Calculated properties

* In3AsS3 [Cm, no. 8], (010) in-plane biaxial strain of -2.25%: r²SCAN mean atomic volume 27 Å^3/atom
* R-Nb2O5, (010) in-plane biaxial strain of +1%: HSE06 mean atomic volume 14 Å^3/atom [measured: unstrained Nb2O5 (C2/m): volume 14.64 Å³/atom (diffraction)]
* NbTiN [P4/nmm, no. 129]: PBEsol C33 267.6 GPa, C44 68.87 GPa, isotropic Poisson ratio (VRH) 0.303, longitudinal wave velocity of the polycrystalline aggregate 7.133 km s⁻¹, polycrystalline transverse sound velocity 3.789 km s⁻¹, Debye temperature (elastic) 540.1 K
* Ga2AlAs2P [Imm2, no. 44]: PBEsol direction-averaged hole mass m_h (harmonic mean) 0.190 m0, Hill-averaged shear modulus G_H 44.42 GPa, Young's modulus E in the Hill approximation 111.3 GPa, isotropic Poisson ratio (VRH) 0.254, H_V (empirical estimate) 6.707 GPa
* Mg6Te5Se [C2/m, no. 12], uniaxial [010] strain of -3.6%, laterally clamped: LAK calculated E_g^dir 1.228 eV
* PbBPO5 [P3_121, no. 152], (10-10) in-plane biaxial strain of +2.4%: PET-OMat-S (machine-learned potential) elastic strain energy 7.488 meV atom⁻¹, mean in-plane normal stress in the tension-positive convention 3.929 GPa
* Ti3GaN2 [P6_3/mmc, no. 194], 10 GPa: r²SCAN lattice constant a 2.950 Å, length of lattice vector c 17.86 Å, density 5.952 g cm⁻³, mean nearest-neighbour (NN) spacing 2.164 Å, shortest Ga–neighbor distance in the first coordination shell 2.707 Å, first-shell Ga bond distance (max.) 2.950 Å
* Ti4CoCu3 [I4mm], +1.6% biaxial strain in the (001) plane, other dimensions held: PBEsol density of states within about 0.2 eV of the Fermi energy 0.902 states/eV per atom, elastic strain energy 6.900 meV atom⁻¹, mean in-plane normal stress in the tension-positive convention 4.862 GPa
* N [Pa-3, no. 205]: r2SCAN+D3(BJ) (remark: doubtful: two programs disagree under rev-vdW-DF2) mean atomic volume 20 Å^3/atom
* WIr3Co2 [C2/m, no. 12], uniaxially strained by -2.25% along [001]: PBEsol+DMFT highest long-lived on-site d-electron moment in the paramagnetic (PM) phase 0.468 Bohr magnetons, largest equal-time local magnetic moment of any d shell 1.542 Bohr magnetons, quasiparticle mass enhancement factor m*/m_b 1.457
* Mg2Y6N [Fm-3m], -2.4% biaxial strain in the (001) plane: MACE-MPA-0 (machine-learned potential) elastic strain energy 6.016 meV atom⁻¹, mean in-plane normal stress in the tension-positive convention -1.591 GPa
* KGaOS [Pmm2], on the lattice of KGaOSe: r²SCAN mean nearest-neighbour (NN) spacing 2.227 Å, average nearest-neighbor distance at the 2-coordinate S site 2.334 Å